crystal; space group; functional; result; lab value
Zn2SiTe4; I-42m; r²SCAN+rVV10; "hole mass (in the ab plane) 0.72 m_e; hole mass (along c) 0.60 m_e"; -
Cs₃RbCd₂Br₈; P3̄m1; r²SCAN+rVV10; "hole mass (in the ab plane) 2.9 m_e; hole mass (along c) 12 m_e"; -
LaGdV₂O₈; I4̄m2; r2SCAN; "hole mass (in the ab plane) 2.4 m_e; hole mass (along c) 4.6 m_e"; -
CsZnAs; P-6m2; r²SCAN+rVV10; "hole mass (in the ab plane) 0.30 m_e; hole mass (along c) 13 m_e"; -
SrMg₂I₆; C2/m; r²SCAN+rVV10; "hole mass (at 15° from [10−1]) 0.54 m_e; hole mass (along b) 2.6 m_e; hole mass (at 24° from [101]) 4.2 m_e"; -
BaSr₂PbCl₈; Pmmm; r²SCAN+rVV10; "hole mass (along b) 1.2 m_e; hole mass (along a) 3.9 m_e; hole mass (along c) 4.8 m_e"; -
BaYCo₄O₇; Cc; r²SCAN+U; "hole mass (at 7° from the normal to the bc plane) 2.2 m_e; hole mass (at 7° from c) 7.5 m_e; hole mass (along b) 21 m_e"; -
(H3O)C2O2Cl2F·5H2O; P-1; r²SCAN+rVV10; "hole mass (at 7° from b) 11 m_e; hole mass (at 10° from [101]) 16 m_e"; -
marcasite-type RuTe₂; Pnnm; r2SCAN; "hole mass (along a) 0.34 m_e; hole mass (along c) 0.41 m_e; hole mass (along b) 0.81 m_e"; -
SnSe; Cmcm; r²SCAN+rVV10; "hole mass (along b) 0.30 m_e; hole mass (along a) 1.2 m_e; hole mass (along c) 1.2 m_e"; "SnSe (orthorhombic Pnma layered): hole mass 0.16 m_e (single crystal, along c, 20 K, ARPES); SnSe (orthorhombic, Pnma): hole mass 0.15 m_e (density-of-states)"
Sr₄P₂IBr; R3̄m; r²SCAN+rVV10; "hole mass (in the ab plane) 2.7 m_e; hole mass (along c) 4.9 m_e"; -
Co₃Ta₄Se₁₂; P1̄; r²SCAN+rVV10; "hole mass (at 2° from a) 0.16 m_e; hole mass (at 2° from the normal to the ac plane) 5.1 m_e; hole mass (normal to the ab plane) 11 m_e"; -